{"compound": "half-Heusler ZrRhBi", "system": "-2% biaxial strain in the (001) plane", "method": "SCAN", "energy relative to the unstrained cell [meV/atom]": 14.11, "mean in-plane stress, positive in tension [GPa]": -5.228}
{"compound": "tin lead silicide (Sn3Pb3Si2)", "space_group": "P3m1, no. 156", "method": "DFT-LDA", "density of states within about 0.2 eV of the Fermi level [states/eV per atom]": 0.175, "shear modulus (Hill average) [GPa]": 24.39, "Young's modulus (Hill average) [GPa]": 62.51, "elastic constant C11 [GPa]": 80.65, "elastic constant C12 [GPa]": 34.96, "elastic constant C13 [GPa]": 24.55}
{"compound": "LiMg2Hf3Ir6", "space_group": "Immm", "method": "DFT (PBEsol)", "lowest optical phonon at the zone centre (negative if imaginary) [cm⁻¹]": 74.46}
{"compound": "Ge", "space_group": "P43212, no. 96", "system": "+3% biaxial strain in the (001) plane", "method": "DFT-LDA", "volume [Å³ per atom]": 21, "observed": "unstrained Ge (P43212): volume = 20.45 Å³/atom (diffraction)"}
{"compound": "Ba2GaBiO6", "space_group": "Fm-3m", "method": "r2SCAN meta-GGA", "lowest optical phonon at the zone centre (negative if imaginary) [cm⁻¹]": 51.47}
{"compound": "Cd3ZnS2Te2", "space_group": "P3m1, no. 156", "system": "at 3 GPa", "method": "PET-MAD-S 1.6 (machine-learned potential)", "lowest optical phonon at the zone centre (negative if imaginary) [cm⁻¹]": 25.36}
{"compound": "Ag3PSe4", "space_group": "P-43m, no. 215", "method": "DFT (PBEsol)", "bulk modulus [GPa]": 58}
{"compound": "SnGeS4", "space_group": "I-4, no. 82", "method": "DFT (PBEsol)", "mean electronic relative permittivity": 6.054, "long-wavelength refractive index (mean over directions)": 2.460, "birefringence (extraordinary less ordinary index)": 0.076}